Simulation summary

Crystal; Symmetry; Case; Functional; Remark; Result; lab value
MgGaScO₄; #160; -; SevenNet-0 (machine-learned potential); -; "G_VRH 60.53 GPa; Young's modulus (Voigt–Reuss–Hill average) 159.9 GPa; single-crystal elastic constant C11 233.2 GPa; single-crystal elastic constant C12 118.5 GPa; single-crystal elastic constant C13 105.8 GPa; single-crystal elastic constant C33 217.0 GPa"; -
Ru3Co2Ni; P-3m1; -; GGA-PBE; doubtful: it includes the strain energy of another functional's geometry; formation enthalpy 0.3 eV per atom; -
rock-salt BaSe; Fm-3m; at 1 GPa; GGA-PBEsol; -; Tm 2261 K; BaSe (Fm-3m) at ambient pressure: melting point = 2053 K (phase diagram)
α-mercurous molybdate; -; -; PBE0@PBE; -; theoretical minimum direct band gap 3.382 eV; -
dyscrasite (Ag₃Sb); #25; under biaxial strain of -1% in the (100) plane; PW91; -; "near-Fermi-level density of states (DOS, window half-width ≈ 0.2 eV) 0.288 states/eV per atom; average band velocity magnitude at EF 8.996 10⁵ m/s"; -
NbWTi2O8; P2/m; +1% biaxial strain in the (010) plane; GGA-PBEsol; -; "longest O bond length in the first coordination shell 2.035 Å; out-of-plane strain normal to (010) -0.792 %"; -
zinc-blende GaN; F-43m; at 4.5 GPa; GGA-PBE; -; mean electronic dielectric constant ε∞ 5.949; GaN (zinc blende, F-43m) at ambient pressure: electronic permittivity = 5.35 (single crystal, 300 K)
ordered Sc₂Se₁.₅Te₁.₅; #5; shear strain of +2.4% between the [010] and [001] directions; PW91; -; theoretical band gap Eg 0.7 eV; -
metatelluric acid; #19; -; PBE0@PBE; -; theoretical minimum direct band gap 4.295 eV; -
TiHfSr₂O₆; #25; under biaxial strain of +2.4% in the (001) plane; SevenNet-0 (machine-learned potential); -; atomic volume 14 Å³ per atom; -
ZrHf₂Se₆; -; two-dimensional structure, ε_biax = -1.5% in plane; GGA-PBE; -; VBM depth below vacuum 5.2 eV; -
In3AsSb2; Imm2; -1.5% uniaxial strain along [100]; HSE; doubtful: the step to a band edge, which was taken from another method's bands, may not hold here; theoretical band gap Eg 0.0 eV; -
chromium arsenate; #82; -; GGA-PBE; without LO-TO splitting; ω_max(Γ) 781 cm⁻¹; -
ordered Hg₀.₅Mg₀.₅S; #186; -; LDA; without LO-TO splitting; ω_max(Γ) 384 cm⁻¹; -
NiZrSi₂; #31; -; GGA-PBE; -; near-Fermi-level density of states (DOS, window half-width ≈ 0.2 eV) 0.292 states/eV per atom; -
h-boron nitride; #194; under biaxial strain of -4.5% in the (0001) plane; LDA; -; atomic volume 8 Å³ per atom; unstrained BN (P63/mmc): volume = 9.04 Å³/atom (diffraction)